{"formula": "CrFe₁₂Ge₃", "sg": "Pm3̄m, no. 221", "xc": "r2SCAN", "interband ε_2 at 0.5 eV": 73, "interband ε_2 at 0.75 eV": 37, "interband ε_2 at 1 eV": 27, "interband ε_2 at 1.25 eV": 25, "interband ε_2 at 1.5 eV": 29, "interband ε_2 at 2 eV": 30}
{"formula": "Cd₂ZnTe₃", "sg": "Cc, no. 9", "xc": "r2SCAN+rVV10", "band gap pressure coefficient [meV/GPa]": 80.7, "calculated hydrostatic deformation potential of the gap (dE_g/dlnV) [eV]": -3.68, "calculated rate of change of the minimum vertical gap with the natural logarithm of volume [eV]": -3.68, "hydrostatic bulk modulus [GPa]": 45.6}
{"formula": "Ti2Pd9In", "sg": "P4/mmm", "xc": "r2SCAN", "ω_p [eV]": 2.67, "√⟨v_F²⟩ [×10⁵ m/s]": 3.78, "ρ_0 × λ [×10⁻¹⁶ Ω m²]": 29.9, "minimum plasma frequency [eV]": 2.18, "maximum Drude plasma frequency [eV]": 2.88, "resistivity–mean free path product along the best axis [×10⁻¹⁶ Ω m²]": 25.9}
{"formula": "ZnGa₅Al₄", "sg": "C2/m, no. 12", "xc": "r2SCAN", "energy width ΔE of the hyperbolic window [eV]": 0.00, "average interband ε₂ between 800 and 2500 nm": 76}
{"formula": "CaAu10Sn", "sg": "Pmmm", "xc": "r2SCAN", "principal EFG component V_zz at the Ca site [×10²¹ V/m²]": 2.21, "electric field gradient asymmetry η at the calcium nucleus": 0.14, "Ca quadrupolar coupling constant C_Q (absolute value) [MHz]": 2.18, "highest zero-field quadrupole resonance frequency of the Ca nuclei [MHz]": 0.465, "principal EFG component V_zz at the Sn site [×10²¹ V/m²]": 8.75, "electric field gradient asymmetry η at the tin nucleus": 0.25}
{"formula": "Ce₃Ir₂B₂N₃", "sg": "I4/mmm, no. 139", "xc": "r2SCAN", "closest B–N contact distance [angstrom]": 1.50, "closest Ir–B contact distance [angstrom]": 2.20, "closest Ce–N contact distance [angstrom]": 2.39}
{"formula": "La₅Si₃N₉", "sg": "Cmce, no. 64", "xc": "r2SCAN", "closest Si–N contact distance [angstrom]": 1.71, "closest La–N contact distance [angstrom]": 2.41}
{"formula": "FeHfF₆", "sg": "Immm, no. 71", "xc": "r2SCAN+U", "average Bader charge of Fe [e]": 1.66, "average Bader charge of Hf [e]": 2.94, "average Bader charge of F [e]": -0.77}
{"formula": "KV(HPO₃)₂", "sg": "Cmc2₁, no. 36", "xc": "r2SCAN+U", "magnetization [T]": 0.15}
{"formula": "RbTlVI₆", "sg": "P312, no. 149", "xc": "r2SCAN+U+rVV10", "E_f [eV/atom]": -0.75}
{"formula": "C₁₅H₁₉CuN₃O₂", "sg": "P1̄, no. 2", "xc": "r2SCAN+rVV10", "closest H–C contact distance [angstrom]": 1.08, "closest N–O contact distance [angstrom]": 1.27, "closest N–C contact distance [angstrom]": 1.28, "closest C–O contact distance [angstrom]": 1.31, "d_NN(C–C) [angstrom]": 1.38, "closest Cu–O contact distance [angstrom]": 1.91}
{"formula": "Rb₂CrTe₃O₁₂", "sg": "R3̄m, no. 166", "xc": "r2SCAN", "volume per atom [Å³ per atom]": 14.1}
{"formula": "TaReSi", "sg": "P6̄2m, no. 189", "xc": "r2SCAN", "density of states at the Fermi level with spin-orbit coupling [per eV per atom]": 0.73}
{"formula": "MnWMoO₆", "sg": "Pc, no. 7", "xc": "r2SCAN+U", "calculated rate of change of the minimum vertical gap with the natural logarithm of volume [eV]": 1.31, "logarithmic volume derivative of the magnetic moment": 0.29, "hydrostatic bulk modulus [GPa]": 185}
{"formula": "RbInI2", "sg": "R-3m", "xc": "r2SCAN+rVV10", "number of electrons in occupied 4p states per Rb atom": 6.0, "occupied Rb 4p band center relative to the valence band maximum [eV]": -10.41, "number of electrons in occupied 5s states per In atom": 2.0, "occupied In 5s band center relative to the valence band maximum [eV]": -2.43, "number of electrons in occupied 5p states per In atom": 0.9, "number of electrons in occupied 5p states per I atom": 5.5}
{"formula": "HgAsO3", "sg": "P-31m", "xc": "r2SCAN", "m_e* [m_e]": 0.22}
{"formula": "Li₈ThO₆", "sg": "R3̄, no. 148", "xc": "r2SCAN", "principal EFG component V_zz at the Th site [×10²¹ V/m²]": -42.7, "electric field gradient asymmetry η at the thorium nucleus": 0.00, "Th quadrupolar coupling constant C_Q (absolute value) [MHz]": 3211, "highest zero-field quadrupole resonance frequency of the Th nuclei [MHz]": 963, "principal EFG component V_zz at the O site [×10²¹ V/m²]": -2.65, "electric field gradient asymmetry η at the oxygen nucleus": 0.27}
{"formula": "BaZr(PO4)2", "sg": "P-3m1", "xc": "GW (G0W0@r2SCAN)", "calculated smallest valence-to-conduction band separation at the same k-point [eV]": 7.14, "quasiparticle renormalization factor Z at the VBM": 0.79, "Z(CBM)": 0.83, "calculated energy gap including spin-orbit interaction [eV]": 7.09, "calculated minimum vertical band gap in the presence of SOC [eV]": 7.12}
{"formula": "Ti₂Ni₂IrPdAl₂", "sg": "P4̄m2, no. 115", "case": "Ir-193 Moessbauer spectrometry", "xc": "r2SCAN", "isomer shift at Ir nuclei with respect to a metallic Ir absorber [mm/s]": 1.43}
{"formula": "ZrCoGe", "sg": "Pnma, no. 62", "xc": "r2SCAN", "elastic constant C44 [GPa]": 97.3, "elastic constant C55 [GPa]": 94.4, "elastic constant C66 [GPa]": 88.2}
{"formula": "AcScIrO₆", "sg": "P312, no. 149", "xc": "HSE06", "calculated bandgap [eV]": 2.15}
{"formula": "Sr₂Mn₂P₂N", "sg": "C2/m, no. 12", "xc": "r2SCAN", "Mn quadrupolar coupling constant C_Q (absolute value) [MHz]": 42.5, "highest zero-field quadrupole resonance frequency of the Mn nuclei [MHz]": 12.1, "principal EFG component V_zz at the P site [×10²¹ V/m²]": -1.40, "electric field gradient asymmetry η at the phosphorus nucleus": 0.08, "principal EFG component V_zz at the N site [×10²¹ V/m²]": -1.06, "electric field gradient asymmetry η at the nitrogen nucleus": 0.40}
{"formula": "Fr2BeH4", "sg": "Pnma", "xc": "HSE06", "calculated smallest valence-to-conduction band separation at the same k-point [eV]": 5.10, "calculated energy gap including spin-orbit interaction [eV]": 5.01, "calculated minimum vertical band gap in the presence of SOC [eV]": 5.05}
{"formula": "Ta₂MoRh", "sg": "Fm3̄m, no. 225", "xc": "r2SCAN", "E_f [eV/atom]": -0.34}
{"formula": "Sc₂MnGe₂", "sg": "P4/mbm, no. 127", "xc": "r2SCAN", "volume per atom [Å³ per atom]": 18.2}
{"formula": "Na3In3SnO8", "sg": "R-3m", "xc": "r2SCAN", "m_h (∥ ab) [m_e]": 2.9}
{"formula": "Sc₈IrAu₂", "sg": "C2/m, no. 12", "xc": "r2SCAN", "elastic constant C44 [GPa]": 55.2, "elastic constant C55 [GPa]": 28.0, "elastic constant C66 [GPa]": 52.0, "elastic constant C15 [GPa]": -7.4, "elastic constant C25 [GPa]": 0.4, "elastic constant C35 [GPa]": -1.4}
{"formula": "Pd3Pt2", "sg": "I4/mmm", "xc": "r2SCAN", "number of electrons in occupied 4d states per Pd atom": 9.2, "occupied Pd 4d band centre relative to E_F [eV]": -2.73, "number of electrons in occupied 5d states per Pt atom": 8.9, "occupied Pt 5d band centre relative to E_F [eV]": -3.12}
{"formula": "FeSb₂", "sg": "I4/mcm, no. 140", "xc": "r2SCAN", "shear modulus μ [GPa]": 29.0, "elastic modulus [GPa]": 77.5, "Poisson coefficient": 0.34, "density [g/cc]": 8.07, "hydrostatic bulk modulus [GPa]": 78.8, "universal anisotropy factor A_U": 1.0, "experiment": "FeSb2 (marcasite, Pnnm): density = 8.27 g/cm³ (from X-ray cell); FeSb2 (orthorhombic marcasite-type, Pnnm): bulk modulus = 84 GPa (high-pressure compression experiment)"}
{"formula": "ZrRuAl", "sg": "Pnma, no. 62", "xc": "r2SCAN", "unscreened intraband plasma energy [eV]": 3.50, "lowest unscreened intraband plasma energy over electric-field directions [eV]": 2.02, "energy of the lowest plasmon mode [eV]": 17.93, "solar absorptance of an opaque sample [%]": 40, "luminous transmittance T_lum for a 10 nm thin film [%]": 18, "energy width ΔE of the hyperbolic window [eV]": 0.00}
{"formula": "K₃Tl₃OsO₈", "sg": "C2/m, no. 12", "xc": "r2SCAN", "energy separation to the next valence band of the same spin [eV]": 0.01}
{"formula": "AgCdScBr₆", "sg": "P3̄1c, no. 163", "xc": "r2SCAN+rVV10", "effective mass of conduction electrons within the a–b plane [m_e]": 1.7, "electron effective mass along c [m_e]": 5.2}